DFT results

According to optB88-vdW, YInGaN3 [C2/m] (remark: doubtful: it includes the strain energy of another functional's geometry) has an energy of formation of -0.56 eV/atom.
At the DFT (PBEsol) level, HfGe2SiO8 [Cmmm] (uniaxial strain ∥ [010]: +2.4%) shows a volume of 9.9 Å³/atom.
At the DFT (PBE) level, InGaN2 [P3m1] (uniaxial strain ∥ [1-100]: -1.5%) shows a calculated band gap of 0.16 eV. Measurements on In0.5Ga0.5N (alloy, wurtzite, P63mc) find a band gap of 1.75 eV (film, 295 K, optical absorption).
At the DFT (PBEsol) level, Pb3ZrTi2O9 [Cmm2] (remark: doubtful) shows a mean electron mass of 1.04 m_e.
According to DFT (PBE), InGaBAs3 [P3m1] has a density of 5.221 g/cm³, a mean distance to the nearest neighbour of 2.327 Å, a lattice constant a of 3.953 Å, a lattice constant c of 9.877 Å and a mean distance from the B site to its 4 nearest neighbours of 2.291 Å.
According to DFT (PBEsol), Th2SbN2 [I4/mmm] (-2% biaxial strain in the (001) plane) (remark: without LO-TO splitting) has a top optical phonon of 583 cm-1.
According to DFT (PBEsol), Rb3TiF7 [P4/mbm] (+1% biaxial strain parallel to (001), zero out-of-plane strain) has a calculated smallest direct gap of 3.141 eV.
According to WC, a sheet of MoReS2Se2 has a density of states within about 0.2 eV of the Fermi level of 0.473 states/eV per atom.
At the DFT (PBEsol) level, GaAl2As3 [I-4m2] (uniaxial strain ∥ [001]: +2%) (remark: without LO-TO splitting) shows a top optical phonon of 384 cm-1.
At the DFT (PBEsol) level, TaWSe2Te2 [P3m1] (+2% biaxial strain in the (0001) plane) shows a calculated band gap of 0.00 eV.
According to DFT (PBE), Mg3ZnO4 [R-3m] (+1% uniaxial deformation along [0001], cell otherwise fixed) has a calculated smallest direct gap of 3.068 eV.
According to GFN1-xTB (tight binding), hexagonal-diamond Ge has a lowest optical phonon at the zone centre (negative if imaginary) of 49.12 cm⁻¹.
At the LAK level, WHfO4 [Cmmm] (+1.2% biaxial strain parallel to (001)) shows a density of states within about 0.2 eV of the Fermi level of 0.696 states/eV per atom.
According to DFT (PBE), a sheet of SnIn2Se4 has a density of states within about 0.2 eV of the Fermi level of 0.270 states/eV per atom.
At the RPBE level, ScGa2AlO6 [Cm] shows a calculated smallest direct gap of 3.285 eV.
According to DFT (PBE), YScInN3 [P3m1] (remark: doubtful: it includes the strain energy of another functional's geometry) has an energy of formation of -1.06 eV/atom.
At the MACE-MPA-0 (machine-learned potential) level, Ag2CuIn [P3m1] shows a bulk modulus of 74 GPa.
At the r2SCAN meta-GGA level, MgCd2ZnS4 [P3m1] shows an energy of formation of -1.03 eV/atom.
According to DFT (PBEsol), NiAs-type CrSb [P63/mmc] (at 15 GPa) has a volume of 17.1 Å³/atom. In the lab, CrSb (P63/mmc) at ambient pressure shows a volume of 19.88 Å³/atom (diffraction).
At the DFT (PBEsol) level, CoF3 [R-3c] shows a density of states within about 0.2 eV of the Fermi level of 0.919 states/eV per atom, a spin polarisation near the Fermi level of -63.81 % and a largest spin moment on one atom of 1.729 μB. As measured, it has an ordered moment of 4.4 μB (rhombohedral VF3 type, for Co, neutron diffraction).
At the DFT (PBEsol) level, WGeSi [I4mm] (-2% biaxial strain parallel to (001)) shows a volume of 13.7 Å³/atom.
At the DFT (PBEsol) level, 2H-SiC [P63mc] (+1.6% biaxial strain in the (10-10) plane) shows a lattice constant c of 5.138 Å, a density of 3.119 g/cm³, a mean distance to the nearest neighbour of 1.893 Å, a shortest distance from Si to its first shell of neighbours of 1.893 Å, a longest distance from Si to its first shell of neighbours of 1.926 Å and a strain normal to the (10-10) plane of -0.520 %. When unstrained SiC (2H (wurtzite), P63mc) is measured, a = 3.08, c = 5.05 Å. When unstrained SiC (2H wurtzite, P63mc) is measured, the density is 3.2 g/cm³ (single crystal, X-ray density, X-ray diffraction).
According to MACE-MPA-0+D3(BJ) (machine-learned potential), Al2GaP2As [P3m1] (uniaxial strain ∥ [11-20]: +1%) has an energy relative to the unstrained cell of 0.739 meV/atom and a uniaxial stress, positive in tension of 1.119 GPa.
At the MACE-MPA-0 (machine-learned potential) level, Sr3Hf2TaO9 [P4/mmm] shows an elastic constant C44 of 68.51 GPa, a Poisson's ratio (Hill average) of 0.274, a longitudinal speed of sound in a polycrystal of 6.160 km/s, a transverse speed of sound in a polycrystal of 3.435 km/s and an elastic Debye temperature of 473.2 K.
At the vdW-DF-cx level, CdZnIn4O8 [F-43m] (remark: doubtful: it includes the strain energy of another functional's geometry) shows an energy of formation of -1.62 eV/atom.
At the PBE+D3(BJ) level, Li2Be2CS [P4mm] shows a mean electron mass of 0.77 m_e.
According to SevenNet-l3i5 (machine-learned potential), InZnAs [F-43m] has a volume of 25.0 Å³/atom.
According to r2SCAN meta-GGA, AgBiO2 [R-3m] (remark: without LO-TO splitting) has a top optical phonon of 554 cm-1.
According to DFT (PBEsol), NiCd2Al [Pm] has a lattice constant a of 6.816 Å, a lattice constant b of 2.948 Å, a lattice constant c of 6.835 Å, a density of 7.521 g/cm³, a mean distance to the nearest neighbour of 2.532 Å and a β of the conventional cell of 93.21 °.
At the r2SCAN meta-GGA level, Cd3SSeTe [P3m1] shows a lattice constant a of 4.376 Å, a lattice constant c of 10.74 Å, a density of 5.368 g/cm³, a mean distance to the nearest neighbour of 2.635 Å, a shortest distance from Se to its first shell of neighbours of 2.663 Å and a longest distance from Se to its first shell of neighbours of 2.671 Å.
According to SCAN, WAs [I4_1md] has a volume of 15.8 Å³/atom.
At the DFT (PBEsol) level, rutile MoO2 [P42/mnm] shows a density of 6.295 g/cm³, a mean distance to the nearest neighbour of 1.992 Å, a lattice constant a of 4.620 Å, a lattice constant c of 3.163 Å and a mean distance from the Mo site to its 6 nearest neighbours of 2.018 Å. In the lab, it shows a = 4.847, c = 2.814 Å (diffraction). In the lab, MoO2 (rutile-type) shows a density of 6.47 g/cm³.